Simulation summary

| crystal | space group | system | functional | remark | highest phonon wavenumber at q = 0 (without LO–TO splitting) [cm⁻¹] | measured |
|---|---|---|---|---|---|---|
| scandium aluminate | R-3c | - | DFT (r2SCAN) | without LO-TO splitting | 771 | - |
| intermetallic ZrTiNbAu | P4mm | - | PET-OMat-S (machine-learned potential) | without LO-TO splitting | 244 | - |
| Cd2Zn4S2TeSe3 | C2 | - | DFT (r2SCAN) | without LO-TO splitting | 288 | - |
| CsTiO6I | P312 | - | r2SCAN+D3(BJ) | without LO-TO splitting | 696 | - |
| CdZn3SeTe3 | Pmm2 | - | PET-OMat-S (machine-learned potential) | without LO-TO splitting | 186 | - |
| L10 iron platinum | - | P = 6 GPa | DFT (r2SCAN) | without LO-TO splitting | 255 | - |
| intermetallic VCo2Zn | P4/mmm | - | DFT (PBEsol) | without LO-TO splitting | 293 | - |
| rubidium cadmium indium chloride (RbCdInCl6) | P312 | - | r2SCAN+D3(BJ)-ATM | without LO-TO splitting | 272 | - |
| magnesium silicide | Fm-3m | (111)-plane biaxial strain: +1% | DFT (PBEsol) | without LO-TO splitting | 284 | unstrained Mg2Si (Fm-3m): highest zone-centre phonon 266.9 cm⁻¹ (300 K, infrared-active TO mode) |
| zirconium(IV) sulfide | P63mc | - | HSE06+D3 | without LO-TO splitting | 361 | ZrS2 (P-3m1): highest zone-centre phonon 335 cm⁻¹ (Raman at room temperature) |
| SrCu2SiS3Se | P1 | (001)-plane biaxial strain: +1.6% | DFT (r2SCAN) | without LO-TO splitting | 503 | - |
| intermetallic Ta4W | R-3m | - | hybrid DFT (HSE06) | without LO-TO splitting | 176 | - |
| strontium scandium niobium oxide (Sr2ScNbO6) | R-3 | - | hybrid DFT (HSE06) | without LO-TO splitting | 836 | - |
| BaTiF6 | Cmme | - | DFT (PBEsol) | without LO-TO splitting | 569 | - |
| intermetallic VIr2Rh | P4/mmm | (110)-plane biaxial strain: -1% | PET-OMAD-S (machine-learned potential) | without LO-TO splitting | 240 | - |
| C4N6 | Cmce | P = 2 GPa | rVV10 | without LO-TO splitting | 2273 | - |
| cuprite dicopper oxide | - | sheared by +3% between the [110] and [001] axes | SOGGA | without LO-TO splitting | 665 | unstrained Cu2O (Pn-3m): highest zone-centre phonon 79 meV (Γ4- (Γ15-) mode) |
| intermetallic Sc2IrGa | Fm-3m | - | PET-OMAD-S (machine-learned potential) | without LO-TO splitting | 246 | - |
| ZrWS3Se | P3m1 | - | optB88-vdW | without LO-TO splitting | 366 | - |
| zirconium tin sulfide (Zr2SnS6) | C2/m | - | rVV10 | without LO-TO splitting | 320 | - |
| wurtzite zinc(II) sulfide | - | sheared by +2.25% between the [1-100] and [0001] axes | DFT (PBEsol) | without LO-TO splitting | 338 | unstrained ZnS (F-43m): highest zone-centre phonon 277.5 cm⁻¹ (16 K, Raman scattering) |
| Y4Si3Ge | Cm | - | hybrid DFT (HSE06) | without LO-TO splitting | 334 | - |
| cobalt disilicide | P4/mmm | - | hybrid DFT (HSE06) | without LO-TO splitting | 560 | - |
| Hg3Zn2Se5 | R3m | - | DFT (PBEsol) | without LO-TO splitting | 220 | - |
| Y4Te3S4 | C2/m | +1.2% shear strain between [100] and [010] | DFT (PBEsol) | without LO-TO splitting | 322 | - |
| CaBePH | P3m1 | - | MACE-MPA-0 (machine-learned potential) | without LO-TO splitting | 1372 | - |
| sodium lithium selenide (NaLiSe2) | P-6m2 | - | BEEF-vdW | without LO-TO splitting | 290 | - |
| intermetallic Fe7Ga | I4/mmm | - | DFT (PBEsol) | without LO-TO splitting | 301 | - |
| K3ClBr2 | P-3m1 | - | MACE-MPA-0 (machine-learned potential) | without LO-TO splitting | 168 | - |
| indium gallium antimonide (InGa5Sb6) | P3m1 | - | DFT (PBEsol) | without LO-TO splitting | 215 | - |
| zincblende beryllium selenide | F-43m | (001)-plane biaxial strain: -1.5% | DFT (r2SCAN) | without LO-TO splitting | 506 | BeSe (F-43m): highest zone-centre phonon 501 cm⁻¹ (film, Raman scattering) |
| foordite (tin niobate) | - | - | DFT (PBEsol) | without LO-TO splitting | 879 | - |